When CdZnSSe (space group P3m1) is calculated with HSE06+D3(BJ), the calculated smallest direct gap is 1.716 eV. Experiment gives Cd0.5Zn0.5S0.5Se0.5 (wurtzite, P63mc) a band gap of 2.43 eV (film, 300 K, optical transmission).
When 2H-copper gallium oxide (space group P6_3/mmc) is calculated with rSCAN, the calculated band gap is 1.29 eV. In experiments on CuGaO2 (Pna21), the band gap is 1.47 eV (powder, diffuse reflectance absorption edge).
When chalcopyrite lithium gallium selenide is calculated with GGA-PBEsol, the elastic Debye temperature is 234.8 K.
When Ca3NSb (space group Pm-3m) is calculated with PET-OMAD-S (machine-learned potential), the volume is 22.1 Å³ per atom. Experiment gives it a volume of 22.87 Å³/atom (diffraction).
We ran GGA-PBEsol on antifluorite rubidium sulfide (space group Fm-3m) and found that its bulk modulus is 18 GPa.
When WTiC2 (space group P-6m2) (on the lattice of WMoC2) is calculated with r²SCAN, the density of states within about 0.2 eV of the Fermi level is 0.588 states/eV per atom, the mean Fermi velocity is 2.805 10⁵ m/s, the Drude plasma energy (mean over directions) is 3.865 eV, the Drude plasma energy (in the basal plane) is 4.033 eV, the Drude plasma energy (along c) is 3.507 eV and the resistivity times mean free path, ρλ (mean over directions) is 11.58 10⁻¹⁶ Ω m².
We ran GGA-PBEsol on scheelite-type strontium molybdate (space group I4_1/a) and found that its density is 4.755 g/cm³, its mean distance to the nearest neighbour is 1.908 Å, its lattice constant a is 5.390 Å, its lattice constant c is 11.90 Å and its mean distance from the Sr site to its 8 nearest neighbours is 2.579 Å. In the lab, it shows a density of 4.701 g/cm³ (tetragonal, 298 K) and a = 5.403, c = 12.041 Å (298 K, diffraction).
We ran GGA-PBEsol on face-centered cubic aluminum (+1% uniaxial strain along [110]) and found that its resistivity at 300 K is 2.4 μΩ cm. Experiment gives unstrained Al (fcc, Fm-3m) a resistivity of 2.65 μΩ cm (300 K).